Simulation summary

Compound	Space group	Case	Method	Result	measured
Ta3Ge2C2	P63/mmc	(0001) surface	r2SCAN	WF 5.52 eV	-
titanium sulfide Ti4S5	P6_3/mmc, No. 194	-	r2SCAN+rVV10	crystallographic density D_x 4.00 g/cm³; decomposition energy ΔE_d (compound minus competing phases) 93 meV/atom; E_coh 5.48 eV per atom; DOS(E_F) 0.32 per eV per atom	density 3.93 g/cm³ (X-ray density, X-ray powder diffraction)
Hf-Ti-V compound Hf3Ti5V	P-62m, No. 189	-	r2SCAN	shear modulus μ 55 GPa; Young's modulus 140 GPa	-
Pt-Cu compound Pt3Cu2	P3m1, No. 156	-	r2SCAN	bulk modulus B_0 227 GPa	-
Ca3Al2Te2O12(100) slab	I4_1/acd, No. 142	-	r2SCAN	surface energy per unit area 1.03 J/m^2	-
gallium(II) telluride	R-3m, No. 166	-	r2SCAN+rVV10	volume 30.4 Å^3/atom	GaTe (C2/m): volume 29.94 Å³/atom (diffraction)
cobalt aluminum boride Co16Al15B	P-1, No. 2	-	r2SCAN	volume 11.1 Å^3/atom	-
MgCo2Ga4Ge	P2	(11-1) surface, no spin	r2SCAN+rVV10	surface energy per unit area 1.26 J/m^2	-
Sr2La2Mg2TaSbO12	P1, No. 1	-	HSE06	calculated minimum direct band gap 6.16 eV; crystallographic density D_x 6.53 g/cm³; decomposition energy ΔE_d (compound minus competing phases) 0 meV/atom	-
titanium ditelluride	P-3c1, No. 165	-	r2SCAN+rVV10	interlayer sliding barrier 0.41 meV Å⁻²; energy barrier for interlayer sliding at the more resistant gap if two exist 0.41 meV Å⁻²	-
potassium tantalum oxide KTaO2	P6_3/mmc, No. 194	-	r2SCAN	net magnetization 0.00 μ_B/atom	-
AgInSnSeS3	Ima2	-	r2SCAN	shear modulus μ 23 GPa; Young's modulus 62 GPa	-
palladium zirconium oxide PdZrO4	Cmmm, No. 65	-	r2SCAN	bulk modulus B_0 218 GPa	-
Sr4SbTe2Br	I4/mmm, No. 139	neutral vacant bromine site, Br-rich	r2SCAN+rVV10	energy of formation 4.41 eV	-
NaLi11Cu5AgSn6	P3m1	-	r2SCAN	crystallographic density D_x 5.32 g/cm³; decomposition energy ΔE_d (compound minus competing phases) 27 meV/atom; E_coh 2.81 eV per atom; DOS(E_F) 0.27 per eV per atom	-
antiperovskite Ba3SnO	Pm-3m	(210) surface	r2SCAN+rVV10	surface energy per unit area 0.78 J/m^2	-
radium nitride Ra2N	P-3m1, No. 164	(01-13) face	r2SCAN+D4	surface energy per unit area 0.30 J/m^2	-
magnesium titanium oxide Mg18Ti6O23	Pmmm, No. 47	-	r2SCAN	volume 9.6 Å^3/atom	-
lead tin telluride PbSnTe2	Pmc2_1, No. 26	-	r2SCAN+rVV10	bulk modulus B_0 27 GPa	-
C40 tantalum digermanide	-	-	PBEsol	shear modulus μ 115 GPa; Young's modulus 281 GPa	-
CsNaGeSi5As6	P2_1/m, No. 11	-	r2SCAN	calculated E_g 1.54 eV	-
SrZr2CN2(01-16) slab	P-3m1, No. 164	-	r2SCAN	surface energy per unit area 1.06 J/m^2	-
Ca2AgIO6(010) slab	Pnnm, No. 58	-	r2SCAN	surface energy per unit area 0.89 J/m^2	-
Ta4SiTe4	Pbam, No. 55	-	r2SCAN	volume 27.9 Å^3/atom	volume 25.67 Å³/atom (diffraction)
boron monoselenide	P6_3mc, No. 186	-	DD-RSH-CAM	calculated electronic band gap from the dielectric-dependent range-separated hybrid DD-RSH-CAM 2.69 eV	-
Cu2MgSiTeSe3	Cm	-	HSE06	calculated minimum direct band gap 1.82 eV; calculated fundamental gap including spin–orbit effects 1.73 eV	-
barium molybdenum oxide Ba3Mo2O9	R-3c, No. 167	-	r2SCAN	bulk modulus B_0 77 GPa	-
RbBaCuSnSe4	I-4, No. 82	-	HSE06	volume 30.7 Å^3/atom	-
LiTl11Sr12Br24Cl12	Cm, No. 8	-	HSE06	calculated E_g 4.64 eV	-
Mn2Fe3As4	P42/m	-	r2SCAN	largest atomic magnetic moment 3.18 Bohr magnetons; net magnetization 0.00 T; unsigned degree of spin polarisation at E_F 0.00 %; energy of the lowest non-ferromagnetic order relative to the ferromagnetic state -42 meV per magnetic atom	-
CrSn6Ge6Te13	P1, No. 1	-	PBEsol	bulk modulus B_0 43 GPa	-
pentavanadium octasulfide	P6_3/mmc, No. 194	-	r2SCAN	volume 16.4 Å^3/atom	-